When K1 S2 Y1 (space group R-3m, no. 166) (cell parameters taken from KBiS2) is calculated with r2SCAN+rVV10, the calculated smallest valence-to-conduction band gap at the same k-point is 3.461 eV.
When Bi2 O2 S1 (space group P-3m1, no. 164) is calculated with RPBE, the calculated smallest valence-to-conduction band gap at the same k-point is 2.065 eV.
We ran PBEsol on delafossite CuAlO2 (space group R-3m, no. 166) (under 8 GPa pressure) and found that its calculated smallest valence-to-conduction band gap at the same k-point is 2.511 eV.
We ran non-SCC DFTB (tight binding) on cubic BN ((001) in-plane biaxial strain of +1%) and found that its calculated smallest valence-to-conduction band gap at the same k-point is 8.619 eV. Measurements on BN (hexagonal (layered), P63/mmc) find a smallest direct gap of 6.42 eV (film, 300 K, photocurrent excitation spectroscopy).
We ran PBE0@PBE on thiogallate-type CdAl2Se4 and found that its calculated smallest valence-to-conduction band gap at the same k-point is 3.703 eV. Experimentally, CdAl2Se4 (I-4) has a band gap of 3.08 eV (13 K, optical energy gap).
When zinc-blende ZnSe (space group F-43m) is calculated with r2SCAN+D3(BJ), the calculated smallest valence-to-conduction band gap at the same k-point is 1.938 eV. In experiments on ZnSe (F-43m), the band gap is 2.58 eV (298 K).
When rock salt ZnO is calculated with PBE0@PBE, the calculated smallest valence-to-conduction band gap at the same k-point is 4.445 eV. Experiment gives ZnO (wurtzite, P63mc) a band gap of 3.2 eV.
When ZnTiO3 (space group R-3) (on the lattice of CdTiO3) is calculated with PBE, the calculated smallest valence-to-conduction band gap at the same k-point is 3.110 eV. Measurements on unstrained ZnTiO3 (R-3) find a band gap of 3.1 eV.
We ran GW (G₀W₀@PBE) on GaAl2AsP2 (space group P3m1) and found that its calculated smallest valence-to-conduction band gap at the same k-point is 2.464 eV.
We ran PBEsol+D3 on cubic CsCdCl3 and found that its calculated smallest valence-to-conduction band gap at the same k-point is 2.329 eV. In the lab, CsCdCl3 (P63/mmc) shows an optical gap of 4.75 eV (optical absorption).
We ran HSE06@PBE on F1 La1 O1 (space group R-3m, no. 166) (cell parameters taken from YOF) and found that its calculated smallest valence-to-conduction band gap at the same k-point is 6.409 eV.
When Be1 Se1 Te1 Zn1 (space group R3m, no. 160) (under biaxial strain of -3% in the (0001) plane, other dimensions fixed) is calculated with HSE06@PBE, the calculated smallest valence-to-conduction band gap at the same k-point is 2.524 eV.
When rutile SnO2 (space group P42/mnm, no. 136) (under biaxial strain of +2.25% in the (001) plane, other dimensions fixed) is calculated with HSE06@PBE, the calculated smallest valence-to-conduction band gap at the same k-point is 2.318 eV. Experiment gives SnO2 (P42/mnm) a band gap of 3.5 eV (n-type electrode).
We ran GW (G₀W₀@PBE) on Sr2ZnN2 (space group I4/mmm) and found that its calculated smallest valence-to-conduction band gap at the same k-point is 1.698 eV.
We ran PBE on Te1 Zn1 ((111) in-plane biaxial strain of +0.5%) and found that its calculated smallest valence-to-conduction band gap at the same k-point is 1.320 eV. When unstrained Te1 Zn1 (F-43m) is measured, the band gap is 2.3 eV (bulk).
We ran r2SCAN on CaNiBN (space group P4/nmm) (on the lattice of LaNiBN) (remark: doubtful: the k-points may have missed a band edge, or a crossing of bands) and found that its calculated smallest valence-to-conduction band gap at the same k-point is 0.398 eV.
When InAl3Sb4 (space group P-43m) is calculated with PBEsol, the calculated smallest valence-to-conduction band gap at the same k-point is 0.913 eV.
When CaCN2 (space group R-3m) is calculated with r2SCAN, the calculated smallest valence-to-conduction band gap at the same k-point is 4.846 eV.
When CdZnS2 (space group P-4m2) (+2.4% biaxial strain in the (001) plane, other dimensions held) is calculated with RPBE, the calculated smallest valence-to-conduction band gap at the same k-point is 1.308 eV.
When O4 Si1 Ti1 (space group I-4m2, no. 119) is calculated with HSE06, the calculated smallest valence-to-conduction band gap at the same k-point is 3.982 eV.
When Al2 As2 In1 Sb1 (space group I-4m2, no. 119) is calculated with PBEsol, the calculated smallest valence-to-conduction band gap at the same k-point is 0.621 eV.
When CdCl2-type CdBr2 is calculated with HSE06, the calculated smallest valence-to-conduction band gap at the same k-point is 3.929 eV. As measured, CdBr2 (R-3m) has a band gap of 4.5 eV.
When zinc blende BP (space group F-43m, no. 216) is calculated with PBEsol, the calculated smallest valence-to-conduction band gap at the same k-point is 3.379 eV. Measurements on BP (F-43m) find a smallest direct gap of 4.25 eV (film, photo- and electroreflectance).
We ran B3LYP on In1 P1 (under 2 GPa pressure) and found that its calculated smallest valence-to-conduction band gap at the same k-point is 1.932 eV. Experimentally, In1 P1 (F-43m) at ambient pressure has a band gap of 1.3 eV (300 K).
When Al1 P1 Se4 (space group I-4, no. 82) is calculated with SCAN, the calculated smallest valence-to-conduction band gap at the same k-point is 2.048 eV.
We ran HSE06 on Rb2Sb2Al2O7 (space group P-3m1) and found that its calculated smallest valence-to-conduction band gap at the same k-point is 4.790 eV.
When wurtzite CdS (space group P63mc) (+1.5% biaxial strain in the (0001) plane, other dimensions held) is calculated with PBE0@PBE, the calculated smallest valence-to-conduction band gap at the same k-point is 2.758 eV. Experimentally, unstrained CdS (P63mc) has a band gap of 2.4 eV (bulk).
When Ca1 O1 (under 20 GPa pressure) is calculated with GW (G₀W₀@PBE), the calculated smallest valence-to-conduction band gap at the same k-point is 6.200 eV. Experimentally, Ca1 O1 (NaCl structure, Fm-3m) at ambient pressure has a smallest direct gap of 6.88 eV (2 K, at X).
When Ga2AlSb3 (space group I-4m2) is calculated with HSE06@PBE, the calculated smallest valence-to-conduction band gap at the same k-point is 1.022 eV.
We ran r2SCAN on rock salt CaS and found that its calculated smallest valence-to-conduction band gap at the same k-point is 3.662 eV. Experiment gives it a smallest direct gap of 5.3 eV.
We ran GLLB-SC on tetragonal PbTiO3 (under 5 GPa pressure) and found that its calculated smallest valence-to-conduction band gap at the same k-point is 3.217 eV.
When C2 Pd1 Rb2 (space group P-3m1, no. 164) is calculated with PBEsol, the calculated smallest valence-to-conduction band gap at the same k-point is 1.491 eV. When it is measured, the smallest direct gap is 2.77 eV (powder, diffuse reflectance).